Computed values

With HSE06, we obtain for HfTi3O8 (C222) (+0.75% uniaxial strain along [100]) a theoretical bandgap energy of 3.74 eV. In the lab, ScNbO4 (monoclinic wolframite-type, P2/c) shows a band gap of 4.8 eV (powder, UV-vis diffuse reflectance). With PBE0, we obtain for ScNbO4 (P-4m2) a theoretical bandgap energy of 4.01 eV. With LDA, we obtain for InN4Sc2Y (#119) ((001) plane strained biaxially by +1%) a theoretical bandgap energy of 0.58 eV. With HSE06@PBE, we obtain for Ga4In4SSe7 (#6) (uniaxial strain ε = -1.2% along [010]) a theoretical bandgap energy of 1.31 eV. With PBE, we obtain for H8HfTiV4 (#82) (external pressure of 16 GPa) a theoretical bandgap energy of 0.00 eV. Calculations on delafossite CuInO2 (+2.25% biaxial (0001) strain at constant perpendicular cell length) with PBE0 yield a theoretical bandgap energy of 2.07 eV. Calculations on NbO5Ta (#26) with PBEsol+U yield a theoretical bandgap energy of 2.69 eV. With r²SCAN+rVV10, we obtain for InSn3 (#225) a theoretical bandgap energy of 0.00 eV. Calculations on Ge2TeSe (Pmc21) with B3PW91 yield a theoretical bandgap energy of 1.17 eV. With LDA, we obtain for W3MoS2Te6 (Pm) (-1.2% uniaxial strain along [100]) a theoretical bandgap energy of 0.00 eV. With PBEsol, we obtain for C6NbTa4W (#156) a theoretical bandgap energy of 0.00 eV. Calculations on NiO6Zn5 (#156) ((0001) plane strained biaxially by -1%) with PBEsol yield a theoretical bandgap energy of 0.00 eV. With HSEsol, we obtain for a sheet of InTe (on the lattice of InSe) a theoretical bandgap energy of 1.72 eV. With PBE0@PBE, we obtain for CaSeTeZn (#160) a theoretical bandgap energy of 3.02 eV. As measured, Ga2Th (I41/amd) has a band gap of 0 eV (Cc type, tetragonal, a metal, no gap). With HSEsol, we obtain for Ga2Th (#141) a theoretical bandgap energy of 0.00 eV. In the lab, CdTe (wurtzite, P63mc) shows a band gap of 1.53 eV (nanostructure, micro-photoluminescence). Calculations on wurtzite CdTe (#186) with PBE yield a theoretical bandgap energy of 0.59 eV. Calculations on PbZrO3 (P4mm) (+3.6% biaxial strain in the (100) plane) with PBEsol yield a theoretical bandgap energy of 2.05 eV. Calculations on AsLi2NbO6 (#148) with HSE06@PBE yield a theoretical bandgap energy of 4.08 eV. Calculations on Mg4SeTe3 (Cm) (-1.5% biaxial strain in the (001) plane) with B3LYP yield a theoretical bandgap energy of 3.29 eV. Calculations on a 2D form of GeSb2SeTe3 (under an in-plane biaxial strain of +1.5%) with PBEsol (remark: doubtful: the gap is so narrow that the bands may be crossed or inverted) yield a theoretical bandgap energy of 0.05 eV. Measurements on unstrained AlO4P (phase not stated) find an optical gap of 8.1 eV. Calculations on AlO4P (#82) (-2.25% biaxial (001) strain at constant perpendicular cell length) with r²SCAN yield a theoretical bandgap energy of 6.65 eV. With optB88-vdW, we obtain for S2Si (#72) (external pressure of 8 GPa) a theoretical bandgap energy of 2.06 eV. In the lab, CSi (F-43m) shows a band gap of 2.2 eV (3C, bulk). With RPBE, we obtain for 3C-CSi (#216) a theoretical bandgap energy of 1.47 eV. With HSE06, we obtain for a sheet of BaSnO2 a theoretical bandgap energy of 1.66 eV. Calculations on Cd4Mg2Se3Te3 (#156) (external pressure of 1.5 GPa) with optB88-vdW yield a theoretical bandgap energy of 0.60 eV. With r²SCAN, we obtain for ScCuSTe (Pmm2) (-3% uniaxial strain along [001], other dimensions held) a theoretical bandgap energy of 0.00 eV. With PBEsol, we obtain for AsLi2O6Ta (#148) a theoretical bandgap energy of 2.77 eV. Experiment gives AlP (F-43m) a band gap of 2.45 eV (300 K, indirect). Calculations on zinc blende AlP with HSE06@PBE yield a theoretical bandgap energy of 2.31 eV. Calculations on Ge2O6SSe (#6) with r²SCAN yield a theoretical bandgap energy of 3.08 eV. With HSE06, we obtain for a 2D form of GeSc2Se4 (under an in-plane biaxial strain of -0.75%) a theoretical bandgap energy of 0.61 eV. With r²SCAN, we obtain for CdS2Se2Zn3 (#160) a theoretical bandgap energy of 1.79 eV. Calculations on ScAl2N3 (P3m1) (+2% biaxial strain in the (0001) plane) with AM05 yield a theoretical bandgap energy of 2.84 eV.